formula & symmetry & method & remark & V/N [A^3/atom] & observed \\
\hline
AlSiTe & C2/m & rev-vdW-DF2 & - & 27.2 & - \\
Nb$_2$VCr$_{21}$ & #12 & MACE-MPA-0 (machine-learned potential) & - & 12.5 & - \\
AgHg$_2$GaSeS$_3$ & #8 & HSE06 & - & 24.7 & - \\
Cd2Hg4Se5S & P1 & PBEsol & - & 28.1 & - \\
HfZrAs$_2$S$_2$ & #44 & PBEsol & - & 18.4 & - \\
VTe3 & P21/m & rev-vdW-DF2 & - & 26.2 & - \\
Ti2NbCN2 & I4/mmm & r2SCAN+D3(BJ)-ATM & - & 10.1 & - \\
Co$_5$Ga$_6$ & #71 & MACE-MPA-0 (machine-learned potential) & - & 12.7 & - \\
Ta$_2$C & #62 & PET-OMat-S (machine-learned potential) & - & 13.9 & Ta2C (P-3m1): volume 13.77 Å³/atom (293 K, diffraction) \\
Sc2Co3Ga & P63/mmc & SOGGA & - & 13.5 & - \\
NiRhAl4 & P4/mmm & r²SCAN & - & 15.7 & - \\
A-type Lu2O3 & P-3m1 & r²SCAN & - & 12.7 & Lu2O3 (I213): volume 13.94 Å³/atom (diffraction) \\
Ti$_7$Ni$_6$ & #166 & SevenNet-l3i5 (machine-learned potential) & - & 13.6 & - \\
HfZr5Ru4 & P4/mmm & MACE-MPA-0 (machine-learned potential) & - & 18.5 & - \\
ZrWN$_2$ & #174 & PBEsol & - & 11.6 & - \\
TiCo2Si & Fm-3m & r²SCAN & - & 11.7 & - \\
La$_3$Ir & #62 & MACE-MPA-0 (machine-learned potential) & - & 31.6 & - \\
VPt$_2$Si$_3$ & #115 & PET-OMat-S (machine-learned potential) & - & 16.4 & - \\
V2WPd12 & I4/m & PET-OMat-S (machine-learned potential) & - & 14.9 & - \\
Ta$_5$Mo & #164 & PET-OMat-S (machine-learned potential) & - & 17.8 & - \\
Fe$_3$Pt & #166 & PBEsol & - & 12.6 & Fe3Pt (Pm-3m): volume 12.97 Å³/atom (diffraction) \\
Cu2AlTeSe2 & Cmc21 & r²SCAN & - & 23.0 & - \\
Pd$_4$NiAl$_5$ & #123 & r2SCAN+rVV10 & - & 13.6 & - \\
Zr$_2$CrZn & #123 & r²SCAN & - & 17.7 & - \\
Mg$_2$Rh$_3$Ge$_2$ & #166 & r²SCAN & - & 15.7 & - \\
SrCa2PSb & P4mm & SevenNet-l3i5 (machine-learned potential) & doubtful: it relaxed to a cell whose proportions differ from the given one's by over 8% & 36.5 & - \\
CdHg3ZnTe5 & R3m & PBEsol & - & 33.1 & - \\
Ni$_4$AgAl$_5$ & #123 & r²SCAN & - & 12.6 & - \\
LiCa$_4$Sc$_3$ & #65 & PBEsol & - & 30.3 & - \\
TaNb6Mo2 & C2/m & SevenNet-0 (machine-learned potential) & - & 17.7 & - \\
Ti3Te & Pm-3m & PET-OMat-S (machine-learned potential) & - & 17.8 & - \\
Cu$_3$SbTe$_4$ & #42 & PBEsol & - & 27.2 & - \\